Simulation summary

1. CuGaO2, doped with 10^18.5 cm⁻³ Mg, grown at 500 °C with anion share 0.8 and copper share 0.5: VASP (PBEsol) log10 of the holes per cm³ 18.80
2. FeB-type YCu, (102) facet: r2SCAN surface energy 1.20 J/m2
3. AlHF$_2$ (P1, triclinic): HSE06 calculated band gap 6.63 eV
4. Ni$_6$BC (Pmn2$_1$, orthorhombic): r2SCAN energy of formation -0.07 eV/atom
5. Y2ScO3Br3 (C2/m): r2SCAN density 4.59 g/cm³, cohesive energy 5.90 eV/atom
6. RbBO$_2$ (R$\bar{3}$c, rhombohedral): r2SCAN net moment 0.00 μB/atom
7. BaSrAgGe2 (Cmcm): PBE net moment 0.00 μB/atom
8. In$_2$PAs strained by +0% and capped with InAs, cation layer first: PBEsol size of the barrier's strain 1.72 %
9. CsSn$_2$BrCl$_4$ (I4/mcm, tetragonal): r2SCAN+rVV10 volume 31.6 Å³/atom
10. cesium yttrium oxide CsYO$_2$ (P6$_3$/mmc, hexagonal): PBE0 band gap by PBE0 4.98 eV
11. lithium magnesium aluminum oxide LiMg$_2$AlO$_4$ (Cmmm, orthorhombic): r2SCAN density 3.50 g/cm³, energy above competing phases 11 meV/atom, cohesive energy 5.45 eV/atom
12. Li$_2$BeSiTe$_4$ (I$\bar{4}$, tetragonal): r2SCAN energy of formation -0.61 eV/atom
13. scandium lead hydride Sc$_3$PbH (Pm$\bar{3}$m, cubic): r2SCAN+rVV10 density 6.16 g/cm³, energy above competing phases 76 meV/atom, cohesive energy 4.10 eV/atom, states at Fermi level 0.60 per eV per atom
14. K$_2$H$_2$TeO$_5$ (P$\bar{1}$, triclinic): HSE06 calculated least direct gap 4.69 eV
15. LaIr$_2$B$_2$C (I4/mmm, tetragonal): r2SCAN volume 13.1 Å³/atom
16. SrMgP$_2$O$_7$ (P2$_1$, monoclinic): PBEsol ΔSCF Stokes shift of Ce³⁺ 0.27 eV
17. titanium nitride Ti$_8$N$_5$ (P$\bar{4}$m2, tetragonal), point defect $\mathrm{He_{i}}$: r2SCAN binding energy of one added He atom -3.14 eV, volume that one added He atom takes up 3.8 Å³, change of the cell's net moment with one He atom added 0.00 μB
18. KAu4Sn2 (I4/mcm): PBE volume 24.6 Å³/atom; vs observed: KAu4Sn2 (I-4c2): volume 22.86 Å³/atom (diffraction)
19. 10 µm of 3C-C, doped to 2e16 cm⁻³: Quantum ESPRESSO (PBE) breakdown voltage 811 V, peak field at breakdown 3.18 MV/cm, electrons' drift velocity at breakdown 1.66 10⁷ cm/s
20. Pd(IO$_3$)$_2$ (P$\bar{1}$, triclinic): r2SCAN density 5.17 g/cm³, energy above competing phases 35 meV/atom, cohesive energy 2.90 eV/atom
21. YBi$_3$O$_4$Cl$_4$ (Pmm2, orthorhombic): r2SCAN+D4 mean electron mass 0.36 m_e
22. ThRu6P4 (P-6m2): r2SCAN volume 14.2 Å³/atom
23. LaY intermetallic (P$\bar{6}$m2, hexagonal), (10$\bar{1}$0) facet: PBE surface energy 0.82 J/m2
24. K2BaCe2As4 (R-3m): r2SCAN+rVV10 energy of formation -1.12 eV/atom
25. Mg$_2$Cu intermetallic (Fddd, orthorhombic): r2SCAN energy of formation -0.10 eV/atom; vs observed: formation enthalpy -29.5 kJ/mol (orthorhombic, 298 K)
26. C_B(0,-1) C_B(0,0) C_B(1,0) C_N(-1,-2) C_N(0,-1) C_N(0,-2) defect in hBN: our DFT code (PBE) Huang-Rhys factor S 1.80, Stark dipole 12.2 D, triplet above the ground state 1.43 eV
27. Sc$_3$Mg$_2$Hf$_2$Al$_{13}$ intermetallic (P4/mmm, tetragonal): r2SCAN net moment 0.00 μB/atom
28. hcp Al, (10$\bar{1}$1) facet: r2SCAN surface energy 0.94 J/m2; vs observed: Al (Fm-3m): mean surface energy 0.98 J/m² (crystal-vapor)
29. strained Ga$_2$In$_2$As$_3$P with ε = −2%: PBEsol energy above the binaries 36.4 meV per atom
30. Hf4Hg2CN2 (P-3m1): r2SCAN+rVV10 calculated band gap 0.00 eV
31. Hf2N2Te (P-3m1): r2SCAN+rVV10 bulk modulus 155 GPa, shear modulus 81 GPa, Young's modulus 206 GPa
32. Ge: germanium with 4 O and 1 Sn added, and 1 Ge removed, structure 5e731b: our DFT code (PBEsol) energy from the start -1.09 eV